DFT results

Ge<sub>3</sub>P<sub>4</sub> (P31c)
functional: GGA-PBEsol
remark: doubtful
static dielectric constant: 23.6

cesium rubidium gold chloride (CsRbAuCl) (F-43m)
functional: GGA-PBEsol
calculated smallest direct gap: 3.299 eV

Nb2CuSn (P4/mmm)
functional: HSE12s
density of states within about 0.2 eV of the Fermi level: 0.378 states/eV per atom
elastic constant C11: 183.8 GPa
elastic constant C12: 186.3 GPa
elastic constant C13: 109.8 GPa
elastic constant C33: 250.7 GPa
elastic constant C44: 106.1 GPa

vanadium boride (VB<sub>2</sub>) (R-3m)
functional: RPA@r2SCAN
formation energy: -0.31 eV per atom
lab value: VB2 (hexagonal, P6/mmm): formation enthalpy = -203.9 kJ/mol

AlIn<sub>4</sub>AsSb<sub>4</sub> (R3m)
functional: r²SCAN
density of states within about 0.2 eV of the Fermi level: 0.034 states/eV per atom

chalcopyrite TlAgSe<sub>2</sub>
functional: GGA-PBEsol
calculated band gap: 0.00 eV
lab value: TlAgSe2 (phase not stated): band gap = 0.7 eV

La2Ag4ZnIn3 (Amm2)
functional: HSE
calculated band gap: 0.00 eV

wurtzite ZnS, -0.8% uniaxial deformation along [11-20]
functional: r²SCAN
energy relative to the unstrained cell: 0.384 meV/atom
uniaxial stress, positive in tension: -0.749 GPa

Mg3HgTe4 (P-43m), at 4 GPa
functional: RS-DDH+SOC
calculated band gap: 2.07 eV

Fr2AsOCl5 (I4mm)
functional: GGA-PBEsol
elastic constant C44: 6.98 GPa
highest zone-centre vibration of the computed cell: 848.7 cm⁻¹
Poisson's ratio (Hill average): 0.288
longitudinal speed of sound in a polycrystal: 2.061 km/s
transverse speed of sound in a polycrystal: 1.124 km/s
elastic Debye temperature: 120.5 K

AsN<sub>2</sub>F<sub>5</sub> (Immm)
functional: TASK
remark: doubtful
hole mass (harmonic mean over directions): 5.955 m_e

Sc<sub>2</sub>O<sub>2</sub>S (P-3m1)
functional: GGA-PBEsol
volume: 13.2 Å³ per atom
lab value: Sc2O2S (P63/mmc): volume = 13.43 Å³/atom (diffraction)

NbHf<sub>3</sub>CN<sub>3</sub> (P4/mmm)
functional: GGA-PBEsol
density of states within about 0.2 eV of the Fermi level: 0.326 states/eV per atom
shear modulus (Hill average): 179.7 GPa
Young's modulus (Hill average): 445.7 GPa
elastic constant C11: 528.3 GPa
elastic constant C12: 248.7 GPa
elastic constant C13: 101.0 GPa

Hg<sub>4</sub>MgSeTe<sub>4</sub> (Imm2)
functional: GGA-PBEsol
volume: 32.9 Å³ per atom

TaHf<sub>3</sub>CN<sub>3</sub> (Pmmm)
functional: r²SCAN
formation energy: -1.51 eV per atom

ecandrewsite (TiZnO<sub>3</sub>), (0001) in-plane biaxial strain of +1.2%
functional: GGA-PBEsol
volume: 10.4 Å³ per atom

NaAgCdPbO4 (I-4)
functional: SevenNet-l3i5 (machine-learned potential)
remark: without LO-TO splitting
highest zone-center phonon: 490 cm⁻¹

strontium lanthanum oxide (Sr<sub>3</sub>LaO<sub>4</sub>) (C2/m)
functional: GGA-PBEsol
volume: 16.7 Å³ per atom

Be<sub>5</sub>Cu intermetallic (F-43m)
functional: HSE
Poisson's ratio (Hill average): 0.097
longitudinal speed of sound in a polycrystal: 9.525 km/s
transverse speed of sound in a polycrystal: 6.363 km/s
elastic Debye temperature: 1014 K

yttrium tin nitride (YSn<sub>2</sub>N<sub>3</sub>) (P-3m1)
functional: GGA-PBEsol
volume: 14.2 Å³ per atom

bismuth indium sulfide (Bi<sub>3</sub>InS<sub>6</sub>) (R3m), (0001) in-plane biaxial strain of +3%
functional: r2SCAN+D3(BJ)
calculated smallest direct gap: 0.941 eV

GeSn<sub>4</sub>C (Cm), pressure: 3 GPa
functional: DFT-LDA
density of states within about 0.2 eV of the Fermi level: 0.135 states/eV per atom

Ba2Y2Zn3Ag5 (P1)
functional: DFT-LDA
remark: doubtful: it includes the strain energy of another functional's geometry
energy of mixing from BaYZn4 and BaYAg4 in the Immm structure: -18.16 meV/atom

Sn<sub>2</sub>GeSi<sub>5</sub> (P3m1)
functional: SCAN
calculated band gap: 0.00 eV